DFT results

Crystal  Symmetry  System  expt.  Method  Remark  Total magnetic moment per atom [μ_B/atom]
CrFeNi2  P4mm  -  -  r²SCAN  -  0.87
BiNi6PO12  F-43m  -  -  PBE+U  -  0.50
tetragonal ordered Ba0.5Ca0.5MnBi2  P4mm  +2% (100) biaxial strain  -  WC  not the ground state  0.99
FeCoNi  P3m1  -  Fe0.3333Co0.3333Ni0.3333 (alloy, Fm-3m): saturation moment per atom 1.7 μB (5 K, SQUID magnetometry)  PBE  -  1.57